[HSE06] O6TlY3 (R-3): minimum vertical separation between the two lowest conduction bands near the CBM (HSE06, up to 5 eV) = 1.38 eV
[r²SCAN] Be35CoSe36 (P1): G = 38 GPa, Young's modulus of elasticity = 92 GPa
[r²SCAN+U] La18Ni12O41 (Cm), Li interstitial: lattice volume expansion due to a single lithium interstitial = 16.0 Å3, change in total magnetic moment of the cell on adding one Li atom = 0.00 μ_B
[r²SCAN] Hg2Nb2O7 (Fd-3m): atomic volume = 13.1 Å³ per atom
[r²SCAN] Cu3Li (I4/mmm): atomic volume = 11.6 Å³ per atom
[G0W0 from r²SCAN] AlGaS3 (Cc), start: r²SCAN: minimum direct gap from r²SCAN-based G₀W₀ = 3.94 eV, smallest vertical gap minus band gap by single-shot GW on r2SCAN orbitals = 0.00 eV
[r²SCAN+rVV10] P4SY5 (I4/m): G = 67 GPa, Young's modulus of elasticity = 163 GPa
[r²SCAN] Co2InTb2 (Cmmm): bulk elastic modulus = 75 GPa
[r²SCAN] ZrCoCu (Cmcm): G = 57 GPa, Young's modulus of elasticity = 154 GPa
[the study of a defect (r²SCAN+rVV10, against HSE06's band edges)] As4S5 (P21/m), H interstitial: ΔHf of the defect at EF = E_VBM + Eg/2 in its most favorable growth limit = 1.32 eV
[RPBE] AlBiCdTe (R3m), (11-20) surface: adsorption energy of atomic hydrogen at the GGA-RPBE level = 0.47 eV
[r²SCAN] gamma-TiAl (P4/mmm): rms Fermi velocity = 3.85 10⁵ m/s, ωp,a = 4.50 eV, b-axis plasma energy ħω_p = 4.50 eV, c-axis plasma energy ħω_p = 3.68 eV
[r²SCAN] CaHf2P3 (P-3m1): density ρ = 6.86 g/cm³, decomposition energy (negative if stable) = -1 meV/atom, E_coh per atom = 5.61 eV per atom, density of states at the Fermi energy = 0.23 per eV per atom
[r²SCAN] Zr2CBi (P63/mmc): G = 54 GPa, Young's modulus of elasticity = 142 GPa
[r²SCAN] Cu2GeSe2Te (Imm2), (010) surface: CO2 adsorption energy ΔE_ads in the molecular state from r2SCAN = -0.15 eV
[r²SCAN+rVV10] CdCs2Te2 (Ibam), (120) surface: surface energy σ = 0.23 J/m^2
[the study of a defect (r²SCAN, against HSE06's band edges)] In2O6SnZn (Ibca), Mn at the Zn position: ΔHf of the defect at EF = E_VBM + Eg/2 in its most favorable growth limit = -1.50 eV
[r²SCAN] Mg32Rh31Si32Ti (Cm): atomic volume = 15.4 Å³ per atom
[LDA] Mo4Ta3Ti2 (I4/mmm): G = 40 GPa, Young's modulus of elasticity = 113 GPa
[r²SCAN+rVV10] α-Bi2O3 (P21/c): calculated electronic band gap = 2.64 eV; vs measured: band gap = 2.8 eV (approximate)
[r²SCAN] Ag2BeSnS4 (I-42m), (112) surface (remark: may be polar): surface energy σ = 0.48 J/m^2
[HSE06] InNSc2 (P63/mmc): atomic volume = 17.1 Å³ per atom
[r²SCAN] Fe7V6 (R-3m), isolated Ir solute atom: iridium heat of solution = -1.12 eV, Ir solution enthalpy at saturation = 0.95 eV, relaxation volume of the Ir solute = 3.2 Å3
[r²SCAN] CuGe3La2Ni4 (P-4m2): atomic volume = 16.8 Å³ per atom
[r²SCAN] CuZr2 (I4/mcm): atomic volume = 19.0 Å³ per atom; vs measured: CuZr2 (I4/mmm): volume = 19.33 Å³/atom (diffraction)
[HSE06] Pt8(SO4)7(SeO4) (C2): calculated electronic band gap = 3.72 eV
[r²SCAN+rVV10] NaMgAs (P4/nmm): G = 23 GPa, Young's modulus of elasticity = 58 GPa
[r²SCAN+rVV10] Ba3Cl2CsGa5Se10 (P1), (10-1) surface: surface energy σ = 0.47 J/m^2
[r²SCAN+rVV10] LiCuGa2Te4 (I-4): density ρ = 5.35 g/cm³, decomposition energy (negative if stable) = 10 meV/atom, E_coh per atom = 3.24 eV per atom
[r²SCAN+U] Ca3ScAlSi3O12 (Ia-3): calculated electronic band gap = 5.17 eV
[r²SCAN] SrAg (Pnma), neutral Sr vacancy: total magnetic moment difference (cell with one vacancy minus perfect cell) = 0.00 μ_B
[r²SCAN] CaNi2Si2 (I4/mmm): E_f = -0.65 eV per atom